Calculated properties

With DFT (r2SCAN), we obtain for NaCl-type AsSc a G of 61 GPa and an E of 150 GPa.

Experimentally, NiTi (P21/m) has a volume of 13.70 Å³/atom (diffraction). Calculations on orthorhombic B19 NiTi with DFT (r2SCAN) yield a mean atomic volume of 13.4 A^3/atom.